First-principles data

DFT (r2SCAN) run on Ba32Y15AgO46(O2)F16 in Cm finished: net magnetic moment = 0.00 μB/atom
r2SCAN+rVV10 run on KS9 in C2/c finished: elongation of the equilibrium shape = 1.37, flatness of the equilibrium shape = 1, share of the equilibrium shape on its main form of face = 28 %, mean surface energy of the equilibrium shape = 0.17 J/m², formation energy of a 5 nm particle = -0.185 eV per atom, sphericity of the equilibrium shape = 0.88
r2SCAN+rVV10 run on triclinic WO3 in P-1 finished: volume = 12.8 Å³/atom; vs measured: volume 13.19 Å³/atom (diffraction)
hybrid DFT (HSE06) run on SrCu16Be7Ge7SiSe32 in P-42m finished: density = 5.22 g/cm³